| Formula | Symmetry | System | Functional | Result | experimental value |
|---|---|---|---|---|---|
| pyrite-type GeN₂ | - | - | r2SCAN meta-GGA | lattice constant a 4.678 Å; density 6.529 g/cm³; mean distance to the nearest neighbour 1.639 Å; shortest distance between two atoms 1.453 Å | a = 4.67 Å |
| MnFePd3Ni3 | Pmmm | - | DFT (PBEsol) | lattice constant a 3.653 Å; lattice constant b 3.691 Å; lattice constant c 7.422 Å; density 10.06 g/cm³; mean distance to the nearest neighbour 2.544 Å; mean distance from Pd to its 12 nearest neighbours 2.624 Å | - |
| monoclinic RuOsTe₄ | P2/m | Bi atom occupying an Os lattice site, 1-in-4 replacement | r2SCAN meta-GGA | lattice constant a 5.449 Å; lattice constant b 4.134 Å; lattice constant c 6.593 Å; mean distance from the doped site to its 6 nearest neighbours 2.987 Å; change in volume per atom 6.750 % | - |
| monoclinic K₂AuCoO₄ | Pm | - | HSE06 hybrid DFT | lattice constant a 5.718 Å; lattice constant b 4.435 Å; lattice constant c 11.86 Å | - |
| layered perovskite Sr2RuO4 | I4/mmm | - | r2SCAN meta-GGA | lattice constant a 3.851 Å; lattice constant c 12.80 Å | a = 3.87, c = 12.74 Å (K2NiF4 type) |
| tetragonal Ti₄Pt₄GeSi₃ | I4̄2m | Pb atom occupying a Si lattice site (site 2 of 2), 1-in-6 replacement | r2SCAN meta-GGA | lattice constant a 5.937 Å; lattice constant c 11.90 Å; mean distance from the doped site to its 4 nearest neighbours 2.700 Å; change in volume per atom 2.803 % | - |
| tetragonal silver indium selenide | - | Si atom occupying an Ag lattice site, 1-in-10 replacement | r2SCAN meta-GGA | lattice constant a 6.214 Å; lattice constant c 11.72 Å; mean distance from the doped site to its 4 nearest neighbours 2.653 Å; change in volume per atom 0.782 % | - |
| monoclinic CdSnAsSb | Cm | - | r2SCAN meta-GGA | lattice constant a 7.752 Å; lattice constant b 4.475 Å; lattice constant c 7.746 Å; density 5.608 g/cm³; mean distance to the nearest neighbour 2.662 Å; mean distance from Sn to its 4 nearest neighbours 2.801 Å | - |
| MgYIn | P-62m | Zn substituting for Mg, 11.1% Zn | r2SCAN meta-GGA | lattice constant a 7.475 Å; lattice constant c 4.652 Å; mean distance from the doped site to its 12 nearest neighbours 3.241 Å; change in volume per atom -1.288 % | - |
| BaTiF6 | Fm-3m | - | r2SCAN meta-GGA | lattice constant a 8.930 Å; density 2.791 g/cm³; mean distance to the nearest neighbour 1.966 Å; mean distance from Ba to its 6 nearest neighbours 2.587 Å | - |
| hexagonal Ta₂Nb₂MoP₅ | P6̄m2 | - | r2SCAN meta-GGA | lattice constant a 3.307 Å; lattice constant c 16.46 Å | - |
| monoclinic Bi₃Te₂Se₂ | C2/m | - | r2SCAN meta-GGA | lattice constant a 14.39 Å; lattice constant b 4.346 Å; lattice constant c 7.610 Å; density 7.279 g/cm³; mean distance to the nearest neighbour 2.963 Å; β of the conventional cell 94.65 ° | - |
| orthorhombic Y₅Rh₂Ag | Fmmm | Cu atom occupying an Ag lattice site, 1-in-4 replacement | r2SCAN meta-GGA | lattice constant a 10.79 Å; lattice constant b 10.80 Å; lattice constant c 13.54 Å; mean distance from the doped site to its 10 nearest neighbours 3.241 Å; change in volume per atom -0.738 % | - |
| rhombohedral Ta₇Cu₆ | R3̄m | - | r2SCAN meta-GGA | lattice constant a 4.958 Å; lattice constant c 27.29 Å | - |
| tetragonal Mg₃Sn₅O₈ | P4mm | Tl atom occupying a Sn lattice site (site 1 of 4), 1-in-10 replacement | r2SCAN+rVV10 | lattice constant a 5.456 Å; lattice constant c 8.743 Å; mean distance from the doped site to its 4 nearest neighbours 2.643 Å; change in volume per atom -1.808 % | - |
| orthorhombic YCu₃Al₂ | Cmmm | Lu atom occupying an Y lattice site, 1-in-6 replacement | r2SCAN meta-GGA | lattice constant a 5.227 Å; lattice constant b 8.734 Å; lattice constant c 4.097 Å; mean distance from the doped site to its 18 nearest neighbours 3.163 Å; change in volume per atom -0.486 % | - |
| L12 titanium trialuminide | Pm3̄m | Mg atom occupying a Ti lattice site, 1-in-8 replacement | r2SCAN meta-GGA | lattice constant a 3.972 Å; mean distance from the doped site to its 12 nearest neighbours 2.833 Å; change in volume per atom 1.204 % | - |
| Na2SrSnI6 | R3 | - | HSE06 hybrid DFT | lattice constant a 8.127 Å; lattice constant c 22.03 Å | - |
| hexagonal Zr₂InN | P6₃/mmc | P atom occupying a N lattice site, 1-in-8 replacement | r2SCAN meta-GGA | lattice constant a 3.338 Å; lattice constant c 14.91 Å; mean distance from the doped site to its 6 nearest neighbours 2.445 Å; change in volume per atom 2.909 % | - |
| orthorhombic Ta₇Mo | Cmmm | - | r2SCAN meta-GGA | lattice constant a 6.586 Å; lattice constant b 13.16 Å; lattice constant c 3.279 Å; density 15.92 g/cm³; mean distance to the nearest neighbour 2.820 Å; mean distance from Mo to its 8 nearest neighbours 2.794 Å | - |
| LiNbO3-type zinc metagermanate | R3c | Se atom occupying a Ge lattice site, 1-in-8 replacement | r2SCAN meta-GGA | lattice constant a 5.037 Å; lattice constant c 13.30 Å; mean distance from the doped site to its 6 nearest neighbours 2.046 Å; change in volume per atom 2.742 % | - |
| Ge3S2Se | P21/m | - | r2SCAN+rVV10 | lattice constant a 5.785 Å; lattice constant b 3.665 Å; lattice constant c 12.43 Å; β of the conventional cell 98.83 ° | - |
| Zr2Nb3Fe | R-3m | - | r2SCAN meta-GGA | lattice constant a 5.603 Å; lattice constant c 12.31 Å | - |
| trigonal Ca₃Al₃Si₂TaO₁₄ | P321 | Ge atom occupying an Al lattice site, 1-in-9 replacement | HSE06 hybrid DFT | lattice constant a 8.021 Å; lattice constant c 4.965 Å; mean distance from the doped site to its 4 nearest neighbours 1.891 Å; change in volume per atom 0.950 % | - |